| formula | symmetry | system | theory | remark | result | experiment |
|---|---|---|---|---|---|---|
| ScAl2N3 | Cm, no. 8 | neutral N vacancy (V(N)) (site 1 of 6), 36-atom cell | DFT-LDA | - | net spin moment of the cell 0.999 μB; largest spin moment on one atom 0.156 μB | - |
| AgCd2AlO4 | I-42m, no. 121 | (100) slab, 5.1 Å film | HSE12s | - | computed band gap 2.24 eV | - |
| InGaZnO4 | R3m | Be substituting for Ga, 1 in 4 | HSE | doubtful | computed widest gap near the Fermi level 1.661 eV | undoped InGaZnO4 (R-3m): band gap = 3.27 eV (powder, optical gap) |
| LaSc5Zn4 | P4/mmm, no. 123 | (101) slab, 13.1 Å film | PET-OMAD-S (machine-learned potential) | - | surface energy 1.33 J/m2 | - |
| Co2AuCu3Sn6 | P312 | Fe substituting for Co (next to 2 Cu and 6 Sn), 1 in 6 | DFT-LDA | - | density of states within about 0.4 eV of the Fermi level 0.555 states/eV per atom; spin polarisation near the Fermi level -3.36 %; net spin moment of the cell 0.483 μB; largest spin moment on one atom 0.505 μB | - |
| Ta2VO6 | P42/mnm | - | GGA-PBEsol | not the ground state | volume 11.3 Å³/atom | volume = 11.05 Å³/atom (diffraction) |
| Y6CoBiSb | P-6, no. 174 | - | PBEsol+DMFT | - | largest lasting moment of a d shell in the paramagnet 0.238 μB; largest instantaneous moment of a d shell 1.491 μB; mass enhancement of the quasiparticles 1.068 | - |
| B2 CoFe | Pm-3m | neutral Co vacancy, 32-atom cell | GGA-PBEsol | - | density of states within about 0.4 eV of the Fermi level 0.824 states/eV per atom; spin polarisation near the Fermi level -63.23 %; net spin moment of the cell 69.17 μB; largest spin moment on one atom 2.740 μB | - |
| TiV3In2C2 | P3m1, no. 156 | neutral In-on-Ti antisite (In(Ti)), 32-atom cell, from the pure elements | r²SCAN | - | formation energy 3.82 eV | - |
| Cd5STe4 | Imm2, no. 44 | (100) slab, 9.0 Å film | mBEEF | - | ionization energy 5.83 eV | - |
| Rh2PdSi2 | P4/mbm, no. 127 | - | SevenNet-0 (machine-learned potential) | - | shear modulus (Hill average) 34.58 GPa; Young's modulus (Hill average) 98.27 GPa; elastic constant C11 249.6 GPa; elastic constant C12 209.0 GPa; elastic constant C13 172.1 GPa; elastic constant C33 256.9 GPa | - |
| Cs2MnSnTe4 | Fddd, no. 70 | (001) slab, 6.3 Å film | SevenNet-0 (machine-learned potential) | - | surface energy 0.06 J/m2 | - |
| NbPd2Al3 | P4/mmm, no. 123 | Mn substituting for Nb (Mn(Nb)), 1 in 4 | HSE | - | density of states within about 0.4 eV of the Fermi level 0.281 states/eV per atom; spin polarisation near the Fermi level -5.27 %; net spin moment of the cell 3.298 μB; largest spin moment on one atom 4.082 μB | - |
| Hf2Ti2VN5 | R-3m, no. 166 | neutral vanadium vacancy (Vac(V)), 40-atom cell | r²SCAN | - | mean outward shift of the defect site's first shell of neighbours 0.060 Å; largest shift of a host atom 0.104 Å | - |
| EuPtGe | P2_13, no. 198 | (001) slab, 9.7 Å film | HSE | doubtful: it includes the strain energy of another functional's geometry | surface energy 1.13 J/m2 | - |
| In8GaBi2 | Immm, no. 71 | - | PET-OMAD-S (machine-learned potential) | - | shear modulus (Hill average) 7.16 GPa; Young's modulus (Hill average) 20.30 GPa; Poisson's ratio (Hill average) 0.417; longitudinal speed of sound in a polycrystal 2.524 km/s; transverse speed of sound in a polycrystal 0.950 km/s; elastic Debye temperature 107.3 K | - |
| InGa5Al4P6Sb4 | C2, no. 5 | - | r²SCAN | - | hole mass (harmonic mean over directions) 0.219 m_e; energy of mixing from In3Al2P3Sb2 and Ga3Al2P3Sb2 in the Imm2 structure 0.436 meV/atom | - |
| VMn2Al5 | I4/mmm, no. 139 | (100) slab, 7.6 Å film | r²SCAN | doubtful | computed band gap 0.00 eV | - |
| rock-salt CdS | Fm-3m | Se substituting for Cd, 1 in 27 | MACE-MPA-0 (machine-learned potential) | - | substitution energy 2.15 eV | - |
| tungsten ditelluride | P-6m2, no. 187 | 2D form, 2 layers | HISS | - | ionization energy 5.05 eV | - |
| FeCoPd2Ni5 | Cm | - | GGA-PBEsol | - | volume 11.5 Å³/atom | - |
| WMoS3Se | - | In substituting for W in a sheet, 1 in 6 | HISS | doubtful | electron affinity 5.30 eV | - |
| elpasolite-type K2LiFeF6 | - | neutral K vacancy (V(K)), 30-atom cell | r²SCAN | - | mean outward shift of the defect site's first shell of neighbours 0.036 Å; largest shift of a host atom 0.134 Å | - |
| Y2ZrP3 | I4/mmm, no. 139 | - | PET-OMat-S (machine-learned potential) | - | volume 21.1 Å³/atom | - |
| TaPdZn2 | P4/mmm, no. 123 | (110) slab, 10.1 Å film | MS-PBEl | - | computed band gap 0.00 eV | - |
| CuMn2GeO6 | R3, no. 146 | - | GGA-PBEsol | - | net magnetic moment 0.70 μB/atom | - |
| CaYPt2 | Fm-3m | (110) surface, 9.7 Å film | PET-OMAD-S (machine-learned potential) | - | surface energy 0.92 J/m2 | - |
| ZrTi4Ir | C2/m | (010) surface, 6.7 Å film | r2SCAN+SOC | - | density of states within about 0.2 eV of the Fermi level 1.457 states/eV per atom | - |
| Hf3ZrBi2As2 | P3m1, no. 156 | P substituting for As (P(As)) (next to 6 Hf), 1 in 8 | r2SCAN+SOC | doubtful: it includes the strain energy of another functional's geometry | substitution energy -0.80 eV | - |
| yttrium hexaboride | Pm-3m, no. 221 | (110) slab, 5.8 Å film | GGA-PBEsol | - | work function 5.22 eV | YB6 (Pm-3m): work function = 2.22 eV (extrapolated to 0 K; increases linearly with temperature, thermionic emission) |
| TlCdAsBr6 | P312, no. 149 | - | GGA-PBEsol | - | bulk modulus 17 GPa | - |
| CaLaPt2Ni6B2 | P6/mmm | neutral B-on-Pt antisite, 36-atom cell | HSE | - | density of states within about 0.4 eV of the Fermi level 0.278 states/eV per atom | - |